PBE+D4 run on Li2Zn in R3m, no. 160, (11-20)-oriented surface, film thickness 5.7 Å finished: computed band gap = 0.00 eV
DFT-PBE run on Cd5S2SeTe2 in R3m, no. 160, (11-20)-oriented surface, film thickness 6.5 Å finished: computed band gap = 1.59 eV
PBE+rVV10L run on Ge2N2O in Imm2 finished: computed band gap = 2.33 eV
DFT (LDA) run on SbVC2 in R3m, sheet, 3 layers (remark: doubtful: the gap is so narrow that the bands may be crossed or inverted) finished: computed band gap = 0.07 eV
HSE06@PBE run on ordered Al0.5Ga0.5As in Cm, no. 8, (010)-oriented surface, film thickness 6.0 Å finished: computed band gap = 1.52 eV
HSE06@PBE run on ordered Hf0.75Zr0.25O2 in I-42m, no. 121 finished: computed band gap = 6.43 eV
DFT-PBEsol run on InGaAlN3 in P3m1, no. 156, (11-20)-oriented surface, film thickness 9.8 Å finished: computed band gap = 1.03 eV
DFT-PBEsol run on melilite-type La2Si3N4O3, (100)-oriented surface, film thickness 3.9 Å finished: computed band gap = 2.65 eV
B3LYP run on ZrSnS4 in P2/m, no. 10, two-dimensional (2D) nanosheet, 5 monolayers finished: computed band gap = 1.26 eV
HSE06@PBE run on In3Ga3S2Se4 in Cm, no. 8, two-dimensional (2D) nanosheet, 1 layer thick finished: computed band gap = 2.46 eV
DFT (r2SCAN) run on Cd4TeSe2S in P-42m, no. 111 finished: computed band gap = 0.95 eV
DFT-PBE run on HfZrTi6Si8 in Cmmm finished: computed band gap = 0.00 eV
HSEsol run on GaB2As3 in Cmc21, (110) surface, 16.1 Å film finished: computed band gap = 1.37 eV
PBE+D3 run on wurtzite ZnO in P63mc, (10-10) surface, 5.7 Å film finished: computed band gap = 1.34 eV; vs lab value: bulk ZnO (P63mc): band gap = 3.4 eV (298 K)
HSE06@PBE run on MgGeN2 in P3m1, no. 156 finished: computed band gap = 1.48 eV; vs lab value: MgGeN2 (Pna21): band gap = 4.28 eV (film, optical transmittance)
r2SCAN+SOC run on HfTiB2 in Pmn21 finished: computed band gap = 0.00 eV
DFT-PBEsol run on Hf2TiS6 in C2/m, no. 12, two-dimensional (2D) nanosheet, 2 monolayers finished: computed band gap = 0.48 eV
DFT (LDA) run on cubic perovskite BaTiO3 finished: computed band gap = 1.72 eV; vs lab value: band gap = 3.41 eV (thermal gap from high-temperature equilibrium conductivity (above 600 C), conductivity minimum vs PO2)
DFT-PBEsol run on Ge3Si6C in Cm, no. 8 finished: computed band gap = 0.00 eV
hybrid DFT (HSE06) run on ScYN2, thin (11-20)-oriented layer, approximately 8 Å thick finished: computed band gap = 1.90 eV
PBE0@PBE run on α-PbO in P4/nmm finished: computed band gap = 2.70 eV; vs lab value: band gap = 1.9 eV (tetragonal, indirect)
HSE06@PBE run on Ta2O5 in Cmmm, no. 65, (110)-oriented surface, film thickness 3.7 Å finished: computed band gap = 4.68 eV; vs lab value: bulk Ta2O5 (phase not stated): band gap = 4.1 eV (approximate value)
HSE06@PBE run on ordered In0.5Ga0.5Se in P63mc, no. 186, two-dimensional (2D) nanosheet, 3 monolayers finished: computed band gap = 1.42 eV
HSE06@PBE run on BN in Fmm2, no. 42, two-dimensional (2D) nanosheet, 4 monolayers finished: computed band gap = 4.99 eV; vs lab value: BN (hexagonal, P63/mmc): band gap = 5.9 eV (monolayer, 298 K, approximate value)
HSE06@PBE run on HfPtS4 in P2/m, no. 10, two-dimensional (2D) nanosheet, 2 monolayers (remark: doubtful: the cells may differ in a second way, such as a distortion that only some of them made, so their differences needn't come from the stated change) finished: computed band gap = 1.66 eV
HSE06@PBE run on rock-salt AgCl in Fm-3m, no. 225, (110)-oriented surface, film thickness 15.4 Å finished: computed band gap = 2.41 eV; vs lab value: bulk AgCl (Fm-3m): band gap = 3.0 eV
hybrid DFT (HSE06) run on B4P3N, two-dimensional (2D) nanosheet finished: computed band gap = 2.19 eV
HSE06@PBE run on rock-salt MgSe finished: computed band gap = 2.69 eV; vs lab value: MgSe (zincblende, F-43m): band gap = 4.0 eV
BLYP run on rock-salt NiH finished: computed band gap = 0.00 eV
DFT-PBEsol run on ordered InP0.2As0.8 in I-4m2, no. 119, (100)-oriented surface, film thickness 4.3 Å finished: computed band gap = 1.48 eV
r2SCAN+D4 run on Ga2NP in P3m1, no. 156, (11-20)-oriented surface, film thickness 7.0 Å finished: computed band gap = 1.42 eV
DFT-PBE run on ordered GeS0.2Te0.8 in Cm, no. 8, (010)-oriented surface, film thickness 8.3 Å finished: computed band gap = 0.81 eV